DFT results

Within SevenNet-l3i5 (machine-learned potential), MnFe2Pt4Ni5 (Pmmm) (+2% uniaxial strain along [100]) is found to have a cell volume per atom of 13.0 Å³ per atom.
cubic perovskite CsPbBr3 (+4.5% shear, axes [110] and [001]) was studied in DFT-PBEsol (remark: doubtful: the result may have an error that comes from the set-up or the analysis), where its me* equals 0.21 m0.
cubic double perovskite Sr2MnMoO6 was studied in DFT-PBEsol, where its magnetization M equals 0.12 μB/atom.
CdSnHg2Se4 (Pmmm) (under biaxial strain of -4.5% in the (001) plane) was studied in MACE-MPA-0 (machine-learned potential), where its strain-induced change in total energy equals 24.96 meV per atom and its direction-averaged in-plane stress σip (positive for tension) equals -3.664 GPa.
Within DFT (r2SCAN), D019 V3Sn (2 GPa) is found to have a density of states within about 0.2 eV of the Fermi energy of 1.154 states/eV per atom.
Within DFT (LDA), CaBe2N2 (P-3m1) (remark: doubtful: it includes the strain energy of another functional's geometry) is found to have a formation energy of -1.36 eV per atom.
Within optB88-vdW, ReSSe (P3m1) is found to have a density of states within about 0.4 eV of the Fermi energy of 0.872 states/eV per atom.
Within DFT-PBEsol, HfTiN2 (C2/m) (ordered C2/m structure) is found to have a cell volume per atom of 10.4 Å³ per atom.
VNbO4 (Pmmm) (+0.5% biaxial strain in the (001) plane) was studied in DFT-PBE, where its density of states within about 0.4 eV of the Fermi energy equals 0.526 states/eV per atom, its spin polarization P close to the Fermi level equals 68.96 %, its largest atomic spin magnetic moment equals 1.573 μB, its strain-induced change in total energy equals 0.667 meV per atom and its direction-averaged in-plane stress σip (positive for tension) equals 2.346 GPa.
La2MnPdSi2 (P2_1/c) was studied in DFT-PBE, where its unit-cell edge length a equals 10.98 Å, its lattice parameter b equals 5.929 Å, its cell length c equals 7.927 Å and its cell angle beta (conventional cell) equals 91.30 °.
In3Ga2Sb5 (Cm) was studied in DFT (r2SCAN), where its distance from gallium to the closest atom in its first coordination shell equals 2.661 Å and its longest Ga–X distance (X = first-shell neighbor) equals 2.703 Å.
SrAl2SnO6 (I-42m) was studied in DFT-PBEsol, where its hole eff. mass (directional harmonic avg.) equals 1.098 m0.
Within GW (G0W0 from PBE), wurtzite ZnTe (P63mc) is found to have a calculated band gap Eg of 2.30 eV. As measured, ZnTe (P63mc) has a band gap of 2.3 eV (nanostructure, micro-photoluminescence of single nanowires at room temperature).
Within DFT-PBEsol, RbBe2BO3F2 (R32) (-3.6% biaxial strain in the (0001) plane, other dimensions held) is found to have a me* of 0.54 m0.
AsAlNSb (P3m1) was studied in DFT-PBEsol, where its density equals 4.858 g cm⁻³, its avg. NN distance rNN equals 2.156 Å, its unit-cell edge length a equals 3.914 Å, its cell length c equals 6.123 Å and its average As-site bond length (3 nearest neighbors) equals 2.267 Å.
A sheet of Ge2Bi3SbTe8 (+3% biaxial strain in its plane) was studied in HSE06@PBE, where its E_vac − E_CBM equals 4.39 eV.
Within mBJ, β-CuCl is found to have a calculated band gap Eg of 1.71 eV. In experiments on CuCl (phase not stated), the band gap is 3.43 eV (4.2 K).
Within DFT-PBEsol, B1 LuTe is found to have a density of 9.530 g cm⁻³, an avg. NN distance rNN of 2.976 Å, a unit-cell edge length a of 5.952 Å and an average Te-site bond length (6 nearest neighbors) of 2.976 Å. In the lab, it shows a = 5.953 Å (NaCl type, 298 K).
GaAl2N3 (Cm) (+1% uniaxial strain along [100]) was studied in PET-MAD-S 1.6 (machine-learned potential), where its cell volume per atom equals 10.8 Å³ per atom.
InWAs3 (R-3c) was studied in DFT-PBEsol, where its density of states within about 0.2 eV of the Fermi energy equals 0.496 states/eV per atom.
ScAlSi2O7 (C2) was studied in DFT-PBE, where its me* equals 1.76 m0.
Sr2TiSnO6 (P4mm) (under biaxial strain of +2.25% in the (001) plane) was studied in DFT (LDA) (remark: doubtful), where its me* equals 3.01 m0.
HfTi3O8 (Immm) (under biaxial strain of +1.2% in the (001) plane) was studied in GFN1-xTB (tight binding), where its cell volume per atom equals 9.9 Å³ per atom.
Within DFT (LDA), TiAlI6 (R3) is found to have a largest atomic spin magnetic moment of 0.906 μB.
NbW3Si8 (C2/m) was studied in MACE-MPA-0 (machine-learned potential), where its lowest Γ-point phonon frequency excluding acoustic modes (imaginary reported as negative) equals 104.9 cm-1.
Within DFT (LDA), MgHgF4 (Cmmm) (+1.6% biaxial strain in the (100) plane) is found to have a cell volume per atom of 13.5 Å³ per atom.
marcasite-type RuSb2 (under biaxial strain of +1% in the (001) plane) was studied in rev-vdW-DF2, where its cell volume per atom equals 22.7 Å³ per atom. Measurements on unstrained RuSb2 (Pnnm) find a volume of 21.05 Å³/atom (diffraction).
Within HSE06@PBE, Be2SnSiN4 (Aem2) is found to have a calculated band gap Eg of 4.03 eV.
HfMn6Sn4Ge2 (P6/mmm) was studied in SCAN, where its magnetization M equals 1.09 μB/atom.
TiW2HfSi4 (Pmm2) (-1.2% biaxial strain in the (001) plane) was studied in DFT (LDA), where its unit-cell edge length a equals 2.933 Å, its lattice parameter b equals 7.820 Å, its cell length c equals 5.183 Å, its density equals 9.865 g cm⁻³, its avg. NN distance rNN equals 2.552 Å and its distance from hafnium to the closest atom in its first coordination shell equals 2.676 Å.
Within optB88-vdW, AsAl2BN4 (Cm) is found to have a hole eff. mass (directional harmonic avg.) of 1.056 m0.
Within DFT (r2SCAN), VSnSe4 (P-3m1) is found to have a density of states within about 0.2 eV of the Fermi energy of 0.443 states/eV per atom, a spin polarization P close to the Fermi level of 71.53 % and a largest atomic spin magnetic moment of 1.531 μB.